compound, symmetry, theory, bulk modulus K [GPa], experiment
InNbMoO7, #147, r2SCAN+rVV10, 68, -
CsSeS, #14, r2SCAN+rVV10, 17, -
Zr3TaBN3, #63, r²SCAN, 271, -
Sr2PI, #166, r²SCAN, 31, -
LiNi6In13, I-4m2, r²SCAN, 83, -
La3InO6, #36, r²SCAN, 119, -
Zn22Be3S24, P1, r²SCAN, 69, -
Hf3Os2Pd2, #139, r²SCAN, 208, -
Ti7TaC8, Fm-3m, r²SCAN, 274, -
Bi2O3 (bismuth oxide), #205, r2SCAN+rVV10, 48, "Bi2O3 (alpha, monoclinic, P21/c): bulk modulus = 85.4 GPa (powder, 300 K, high-pressure synchrotron XRD)"
Y3InAs2Te2, R3m, r²SCAN, 24, -
Fe2Pd7, #12, r²SCAN, 180, -
TaIr7, #123, r²SCAN, 360, -
La2Th3O, C2/m, r²SCAN, 48, -
Mn3ZnC, Pm-3m, r²SCAN, 121, -
Fe2GeAs, P21/c, r²SCAN, 118, -
CaMg4ZnN4, P-31m, r²SCAN, 111, -
HfHgB, #164, r2SCAN+rVV10, 143, -
Ta29AsN50, #38, r²SCAN, 252, -
Ti2V3Tc4, #164, r²SCAN, 231, -
VS (vanadium monosulfide), #13, r2SCAN+rVV10, 97, -
La2Ni2In, #65, r²SCAN, 65, -
Sc2SiSb, #63, r²SCAN, 80, -
HfPt8, I4/mmm, r²SCAN, 259, -
FeGa3O6, #11, r2SCAN+U, 176, -
NaLa12Sn2VO24, R3, r²SCAN, 114, -
Rb2In4Se7, #159, r2SCAN+rVV10, 26, -
Sc2TaW5Re, #107, r²SCAN, 166, -
InMo3Re3Te6Se2, #146, r2SCAN+rVV10, 54, -
LiAlSi7C8, #8, r2SCAN+rVV10, 210, -
Mn12CP23, #1, r²SCAN, 125, -
Ca3CdS4, Pm-3m, r2SCAN+rVV10, 67, -